Task: estimate the DFT-r2SCAN result for monoclinic Li$_4$Mn$_2$P$_3$ in C2.
Answer: atomic volume 16.2 Å³ per atom

Task: estimate the r2SCAN+rVV10 result for Tl2SiTeO6 in R3.
Answer: atomic volume 15.8 Å³ per atom

Task: estimate the DFT-r2SCAN result for orthorhombic Ho$_4$OsCu$_3$ in Pmn2$_1$.
Answer: atomic volume 20.8 Å³ per atom

Q: What does DFT-PBE give for Sm2CdGe2 in P4/mbm?
A: The atomic volume is 23.8 Å³ per atom.

Q: What does DFT-r2SCAN give for rhombohedral LaC$_6$ in R-3m?
A: The atomic volume is 11.2 Å³ per atom.

In experiments on TmN (Fm-3m), the volume is 13.90 Å³/atom (diffraction).
Task: estimate the DFT-PBE result for NaCl-type TmN.
Answer: atomic volume 13.9 Å³ per atom

Q: What does DFT-r2SCAN give for tetragonal TlLaS$_4$ in P4/nbm?
A: The atomic volume is 25.5 Å³ per atom.

Q: What does r2SCAN+rVV10 give for Rb2Na3TlSe4 in P42/nnm (no spin)?
A: The atomic volume is 30.2 Å³ per atom.

Q: What does r2SCAN+U give for monoclinic Co$_3$(P$_2$O$_7$)$_2$ in P2$_1$/c?
A: The atomic volume is 11.5 Å³ per atom.

Task: estimate the DFT-r2SCAN result for orthorhombic Ba$_3$Cu$_2$S$_2$F$_4$ in Fmmm.
Answer: atomic volume 20.6 Å³ per atom

Task: estimate the DFT-r2SCAN result for tetragonal La$_2$Ru$_3$Si$_3$ in P4/nmm.
Answer: atomic volume 19.2 Å³ per atom

Task: estimate the r2SCAN+U result for triclinic K$_3$CrOF$_5$ in P-1.
Answer: atomic volume 16.3 Å³ per atom